Formula & Symmetry & Case & Functional & Remark & Result & measured \\
\hline
H2CdO2 & P-3m1 & -1.6% biaxial strain in the (0001) plane & PBE+D3(BJ) & - & elastic constant C13 25.15 GPa; elastic constant C33 59.04 GPa; elastic constant C44 17.40 GPa; energy relative to the unstrained cell 2.420 meV/atom; mean in-plane stress, positive in tension -2.354 GPa; Poisson's ratio (Hill average) 0.305 & - \\
tetragonal intermetallic Ag$_{2}$CuSn & #119 & - & GGA-PBE & - & density of states within about 0.2 eV of the Fermi level 0.275 states/eV per atom & - \\
rhombohedral calcium nitride chloride (Ca$_{2}$NCl) & #166 & on the lattice of Sr2NCl & GGA-PBEsol & - & mean distance to the nearest neighbour 2.697 Å; mean distance from the Ca site to its 3 nearest neighbours 2.542 Å & - \\
WTa2Pt & P4/mmm & - & GGA-PBEsol & - & density of states within about 0.2 eV of the Fermi level 0.773 states/eV per atom; mean Fermi velocity 4.017 10⁵ m/s; shear modulus (Hill average) 86.19 GPa; Young's modulus (Hill average) 233.2 GPa; elastic constant C11 379.8 GPa; elastic constant C12 169.3 GPa & - \\
vacancy-ordered double perovskite cesium chlorostannate & #225 & -0.5% biaxial strain in the (001) plane & GLLB-SC & - & computed band gap 5.03 eV & unstrained Cs2SnCl6 (Fm-3m): optical gap = 4.53 eV (powder, diffuse reflectance) \\
CsCl-type RhIn & - & - & GGA-PBEsol & - & density 11.15 g/cm³; mean distance to the nearest neighbour 2.762 Å; lattice constant a 3.189 Å; mean distance from the In site to its 8 nearest neighbours 2.762 Å & a = 3.196 Å (diffraction) \\
L12 Pt3Pb & Pm-3m & - & GGA-PBEsol & - & density 19.65 g/cm³; mean distance to the nearest neighbour 2.872 Å; lattice constant a 4.061 Å; mean distance from the Pt site to its 12 nearest neighbours 2.872 Å & a = 4.05 Å (AuCu3 I type (L1_2)) \\
tetragonal ordered InSb$_{0.5}$P$_{0.5}$ & #115 & - & PBE+D3 & - & energy of mixing from InP and InSb in the F-43m structure 50.87 meV/atom & - \\
cubic Li$_{8}$TeO$_{3}$ & #221 & - & PET-MAD-S 1.6 (machine-learned potential) & doubtful: the cell is unstable against strain in DFT & bulk modulus 54 GPa & - \\
MgZnSe2 & P3m1 & -1.5% biaxial strain in the (0001) plane & GGA-PBEsol & - & hole mass (harmonic mean over directions) 0.338 m_e; shear modulus (Hill average) 18.81 GPa; Young's modulus (Hill average) 51.05 GPa; elastic constant C11 87.30 GPa; elastic constant C12 48.11 GPa & - \\
tetragonal rhodium diselenide (RhSe$_{2}$) & #136 & - & r²SCAN & - & density of states within about 0.2 eV of the Fermi level 1.218 states/eV per atom & - \\
rhombohedral Ni$_{3}$Ti$_{2}$S$_{2}$ (nickel titanium sulfide) & #166 & - & RPBE & doubtful: it includes the strain energy of another functional's geometry & formation energy -0.34 eV/atom & - \\
B2 cobalt monoaluminide & - & +1% uniaxial strain along [001] & SevenNet-l3i5 (machine-learned potential) & - & energy relative to the unstrained cell 0.541 meV/atom; uniaxial stress, positive in tension 1.482 GPa & - \\
cubic barium metastannate & #221 & - & PW91 & - & electron effective mass 0.16 m_e & BaSnO3 (Pm-3m): electron mass = 0.35 m_e (film, 9e+19 carriers per cm³, La-doped, heteroepitaxial on SrTiO3, IR spectroscopy) \\
cubic rhenium(VI) oxide & - & -2% biaxial strain in the (111) plane & r²SCAN & - & mean Fermi velocity 9.060 10⁵ m/s; Drude plasma energy (mean over directions) 5.960 eV; Drude plasma energy (in the basal plane) 5.903 eV; Drude plasma energy (along c) 6.072 eV; resistivity times mean free path, ρλ (mean over directions) 12.71 10⁻¹⁶ Ω m²; resistivity times mean free path, ρλ (in the basal plane) 12.84 10⁻¹⁶ Ω m² & ReO3 (Pm-3m): plasma energy = 5.5 eV (by Drude analysis of optical data, on a bulk sample); unstrained ReO3 (Pm-3m): plasma energy = 5.5 eV \\
rhombohedral CaCdC$_{2}$O$_{6}$ & #148 & - & GGA-PBEsol & - & longitudinal speed of sound in a polycrystal 5.922 km/s; transverse speed of sound in a polycrystal 2.931 km/s; elastic Debye temperature 430.1 K & - \\
B2 rhodium aluminide & #221 & at 1.5 GPa & GGA-PBEsol & - & electron-phonon coupling constant λ 0.115; electrons' mean free path at 300 K 57.30 nm & - \\
rock-salt barium monosulfide & - & - & PBE+D3(BJ) & - & formation energy -2.23 eV/atom & formation enthalpy = -460 kJ/mol (298 K) \\
wurtzite AlN & P63mc & -1.5% biaxial strain in the (0001) plane & AM05 & - & hole mass (harmonic mean over directions) 0.760 m_e; energy relative to the unstrained cell 6.821 meV/atom; mean in-plane stress, positive in tension -7.166 GPa & - \\
trigonal CaMg$_{2}$Sb$_{2}$ (calcium magnesium antimonide) & #164 & - & PBEsol+D3 & doubtful: it includes the strain energy of another functional's geometry & formation energy -0.75 eV/atom & - \\
cubic zinc monosulfide & - & at 10 GPa & DFT-LDA & - & volume 16.9 Å³/atom & ZnS (F-43m) at ambient pressure: volume = 19.09 Å³/atom (diffraction) \\
C15 SrIr$_{2}$ & - & - & PET-OMAD-S (machine-learned potential) & - & shear modulus (Hill average) 54.41 GPa; Young's modulus (Hill average) 146.3 GPa; elastic constant C11 222.7 GPa; elastic constant C12 123.5 GPa; elastic constant C44 57.88 GPa; Poisson's ratio (Hill average) 0.344 & - \\
tetragonal Al$_{3}$PSb$_{2}$ & #119 & - & HSE06@PBE & - & computed band gap 1.46 eV & - \\
tetragonal intermetallic Ti$_{2}$Cd & #139 & +1.6% biaxial strain in the (001) plane & r²SCAN & - & lowest optical phonon at the zone centre (negative if imaginary) 105.3 cm⁻¹ & - \\